Calculated properties

[N12] fluorite-type In₂Pt, substitutional Re on the In site (ReIn), on 1 of 16 sublattice sites: electronic DOS in a window of about ±0.4 eV centered on the Fermi energy = 0.483 states/eV per atom
[HSEsol] Zr10AlSn5 [C2/m], close pair: electronic DOS in a window of about ±0.4 eV centered on the Fermi energy = 0.437 states/eV per atom
[PBEsol] Ca4PtAu [P4/mmm]: B_0 = 42 GPa
[mBEEF] Br₄Mo [C2/m], neutral Mo vacancy (VMo), supercell size: 30 atoms, chemical potential limit: Mo-rich (remark: doubtful: it includes the strain energy of another functional's geometry): formation energy E_f = 2.9 eV
[SevenNet-l3i5 (machine-learned potential)] Cu₄GaIn₃O₈ [P2/m], substitutional Cl on the O site (ClO) (site 3 of 4), on 1 of 16 sublattice sites: ΔE_sub = 2.4 eV
[r2SCAN] O₆Sr₃Ti₂(101) surface [I4/mmm], 3.8 Å slab: electronic DOS in a window of about ±0.2 eV centered on the Fermi energy = 1.143 states/eV per atom
[SevenNet-l3i5 (machine-learned potential)] RhSbO4 [P21/c], (010) surface, 6.9 Å film: γ_surf = 1.1 J m⁻²
[r2SCAN] ordered Ga₀.₅Al₀.₅As [P-3m1]: electronic DOS in a window of about ±0.2 eV centered on the Fermi energy = 0.321 states/eV per atom, mean Fermi speed = 6.941 10⁵ m/s
[r2SCAN] Br₆PoRb₂ [I4/m], neutral Po vacancy (VPo), supercell of 36 atoms: calculated largest E_g near the Fermi energy = 1.996 eV, calculated electronic gap between occupied and empty levels = 0.000 eV
[r2SCAN] HfS₆SnTi, 2D sheet (remark: doubtful): EA = 5.8 eV
[r2SCAN] Al₂Au₂Cu₃(001) surface [C2/m], 12.6 Å slab: γ_surf = 1.2 J m⁻²
[SevenNet-l3i5 (machine-learned potential)] 2H-ScCuO2 [P63/mmc], Sr substituting for Sc, 1 in 8: ΔE_sub = 3.0 eV
[PET-OMat-S (machine-learned potential)] Ca₃Cu₄Si₂ [C2/m], neutral Si-on-Cu antisite defect (SiCu) (next to 2 Cu and 1 Si), pure-element reservoirs, 27-atom supercell: formation energy E_f = -0.7 eV
[r2SCAN+SOC] AuPdSc₂ [P4/mmm]: V/N = 19 Å³ per atom
[HSE06+D3] β-CuI [P-3m1]: cell parameter a = 4.189 Å, unit cell dimension c = 7.363 Å, calculated density = 5.652 g/cm^3, average nearest-neighbor distance = 2.625 Å, average interlayer distance d = 7.363 Å; vs lab value: CuI (F-43m): density 5.62 g/cm³ (288 to 298 K); CuI (P-3m1): a = 4.15 Å (nanostructure, high-resolution TEM and selected-area electron diffraction)
[r2SCAN] ilmenite-type O₃TiZn [R-3], substitutional In on the Zn site (InZn), on 1 of 8 sublattice sites: total spin moment per cell = 1 Bohr magnetons, largest on-site spin moment = 0.319 Bohr magnetons
[HSE06] FeNiTi₄(010) surface [Cmmm], 14.3 Å slab: electronic DOS in a window of about ±0.2 eV centered on the Fermi energy = 0.464 states/eV per atom, spin polarization ratio near the Fermi energy = 25.16 %, largest on-site spin moment = 1.760 Bohr magnetons
[PBEsol] Al₂Pu [Fd-3m], substitutional La on the Pu site (LaPu), on 1 of 16 sublattice sites: ΔE_sub = 0.1 eV
[rVV10] Te₈TiWZr₂ [P-1], substitutional Sc on the Zr site (ScZr), on 1 of 6 sublattice sites: electronic DOS in a window of about ±0.4 eV centered on the Fermi energy = 0.564 states/eV per atom
[SevenNet-l3i5 (machine-learned potential)] Na6H2Cl3F [Cm]: V/N = 19 Å³ per atom
[optB88-vdW] orthorhombic LaO₄Ta, substitutional Te on the Ta site (TeTa), on 1 of 4 sublattice sites (remark: doubtful: it includes the strain energy of another functional's geometry): ΔE_sub = 8.0 eV
[PBEsol] O₄ScY [Cm]: cell parameter a = 6.661 Å, lattice parameter b = 3.543 Å, unit cell dimension c = 5.892 Å
[LDA] BaSSe [Cc] (remark: doubtful): directionally averaged hole effective mass (harmonic mean) = 1.287 m_e
[HSE06] Fe₃LiO₁₂Sr₄ [Im-3m], neutral Sr vacancy (VSr), pure-element reservoirs, 40-atom supercell (remark: doubtful: it includes the strain energy of another functional's geometry): formation energy E_f = 10.6 eV